Task: estimate the r2SCAN result for a (0 1 0)-oriented surface of BFe2Mn (space group #62).
Answer: surface energy 2.58 J/m2

Q: What does r2SCAN give for SiC (space group Pa-3)?
A: The volume is 10.0 Å³/atom.
Experiment gives SiC (R3m) a volume of 10.33 Å³/atom (diffraction).

Q: What does a hybrid's calculation of manganese's light (HSE06 ΔSCF on r²SCAN+U's structure, scaled to measurement) give for CaF4Sr (space group #123)?
A: The energy of Mn²⁺'s emission is 2.4 eV.

Q: What does HSE06+D3 give for AlAsBeTe (space group #160)?
A: The net magnetic moment is 0.00 μB/atom.

Task: estimate the r2SCAN result for CoGe3 (space group #64) (remark: the magnetic order is undecided).
Answer: largest atomic moment 0.33 μB, magnetisation 0.00 T, size of the spin polarisation at Fermi level 0.00 % and lead of parallel spins over the best other order -1 meV per magnetic atom

Q: What does r²SCAN+rVV10 give for MgF2 (space group Pnma)?
A: The shear modulus is 34 GPa and the Young's modulus is 81 GPa.
In the lab, MgF2 (P42/mnm) shows a shear modulus of 54.7 GPa (298 K, ultrasonic pulse superposition) and a Young's modulus of 114 GPa (298 K, Irtran 1).

Q: What does r²SCAN+U give for Co2O6Te (space group #136)?
A: The volume is 9.6 Å³/atom.

Task: estimate the r2SCAN result for Al4Mn (space group #229).
Answer: net magnetic moment 0.00 μB/atom

Q: What does RPBE give for a (0 0 1)-oriented surface of Cu7Pd24S14Tl (space group #8)?
A: The adsorption energy of H by RPBE is -0.08 eV.

Q: What does r²SCAN+rVV10 give for the (100) surface of TlBi5B10O24 (space group P21)?
A: The semilocal ionisation energy is 8.26 eV and the semilocal electron affinity is 5.77 eV.

Q: What does r2SCAN give for Ge2KP3Si (space group #26)?
A: The net magnetic moment is 0.00 μB/atom.

Task: estimate the r2SCAN result for CO3Sc4 (space group #12).
Answer: density 4.36 g/cm³, energy above competing phases 7 meV/atom, cohesive energy 6.75 eV/atom and states at Fermi level 0.30 per eV per atom

Q: What does r²SCAN+U give for copper metavanadate (space group #2) (remark: the magnetic order is undecided)?
A: The net magnetic moment is 0.00 μB/atom.

Task: estimate the the study of adsorption in HSE06 (starting from r²SCAN's structures) result for a (0 0 1)-oriented surface of AuCu (space group #141).
Answer: adsorption energy of O by HSE06 2.07 eV, adsorption energy of OH by HSE06 0.63 eV and adsorption energy of O less that of OH by HSE06 1.44 eV

Task: estimate the r2SCAN result for Hf18O48PdSn5 (space group #5).
Answer: volume 12.1 Å³/atom

Q: What does r2SCAN give for AlO4Ru (space group #14)?
A: The largest atomic moment is 1.40 μB, the magnetisation is 0.00 T and the lead of parallel spins over the best other order is -166 meV per magnetic atom.

Q: What does HSE06 give for Ca3SnTe4 (space group #221)?
A: The calculated least direct gap is 0.73 eV and the calculated band gap with spin-orbit coupling is 0.39 eV.

Q: What does r²SCAN+rVV10 give for GeSbTe (space group #156)?
A: The net magnetic moment is 0.00 μB/atom.

Q: What does r2SCAN give for KN2Ta (space group #61)?
A: The net magnetic moment is 0.00 μB/atom.

Q: What does r²SCAN+rVV10 give for Mg14Se16Sn (space group #139)?
A: The density is 4.37 g/cm³, the energy above competing phases is 21 meV/atom and the cohesive energy is 3.68 eV/atom.

Q: What does HSE06+D3 give for NiAs-type magnesium sulfide?
A: The formation energy is -1.69 eV/atom.
Experimentally, MgS (Fm-3m) has a formation enthalpy of -346 kJ/mol (298.15 K).

Task: estimate the r2SCAN result for CuO12Sc7 (space group #148).
Answer: shear modulus 81 GPa and Young's modulus 210 GPa

Q: What does r2SCAN give for Ga4Li2Mg5Te12 (space group #7)?
A: The bulk modulus is 31 GPa.

Q: What does r2SCAN give for AlAu2Cr (space group #139)?
A: The net magnetic moment is 0.00 μB/atom.

Task: estimate the r2SCAN result for B16MgN16 (space group #156).
Answer: bulk modulus 361 GPa

Q: What does r²SCAN+rVV10 give for CdHg2Se2Te (space group #36)?
A: The net magnetic moment is 0.00 μB/atom.

Q: What does HSE06 give for 3R-WS2 (space group R3m)?
A: The calculated band gap is 1.63 eV.
In the lab, it shows an optical gap of 2.07 eV (3R).

Task: estimate the r²SCAN+rVV10 result for calcium peroxide (space group #205).
Answer: bulk modulus 104 GPa

Task: estimate the LDA result for B4IrNb3 (space group #47).
Answer: shear modulus 156 GPa and Young's modulus 400 GPa

Task: estimate the PBEsol result for a (0001)-oriented surface of B4Hf2N3Sc3 (space group #186).
Answer: surface energy 3.06 J/m2

Task: estimate the r²SCAN+rVV10 result for a (10-10)-oriented surface of magnesium boron nitride (space group #194).
Answer: surface energy 1.21 J/m2

Q: What does r²SCAN+rVV10 give for O8S3 (space group #1)?
A: The hole self-trapping energy is 1.18 eV and the depth of the self-trapped hole's level is 2.96 eV.